monoclinic ZrHfS2Se2 (C2), C2 site ordering, fraction of unlike pairs = 50% / PBE / mean atomic volume: 32.5 Å3/atom
Ru3Rh (Pmm2) / PBEsol / mean atomic volume: 13.4 Å3/atom
orthorhombic MnLuGe (Pnma) / PBE / mean atomic volume: 18.3 Å3/atom
MoSn3S8 (Pm) / rev-vdW-DF2 / mean atomic volume: 22.2 Å3/atom
monoclinic SnPb7Pt2 (Cm), (001) biaxial strain, ε = +1% / PBEsol / mean atomic volume: 26.7 Å3/atom
orthorhombic hafnium(IV) oxide (Pbca) / r2SCAN / mean atomic volume: 11.5 Å3/atom; vs observed: volume 11.04 Å³/atom (diffraction)
tetragonal PbBaCs2I6 (P4/mmm) / PBE+D3 / mean atomic volume: 55.3 Å3/atom
trigonal titanium(IV) oxide (P3221) / PBE / mean atomic volume: 20.2 Å3/atom; vs observed: TiO2 (P42/mnm): volume 10.41 Å³/atom (diffraction)
trigonal MoVTiN3 (P3m1) / PET-OMAD-S (machine-learned potential) / mean atomic volume: 9.2 Å3/atom
orthorhombic TiHfGe2Si2 (F222) / PBEsol / mean atomic volume: 15.6 Å3/atom
MnRuP2 (P-6m2), at 3 GPa / PBEsol / mean atomic volume: 12.7 Å3/atom
rhombohedral AlGaP2 (R3m) / PET-OMAD-S (machine-learned potential) / mean atomic volume: 20.3 Å3/atom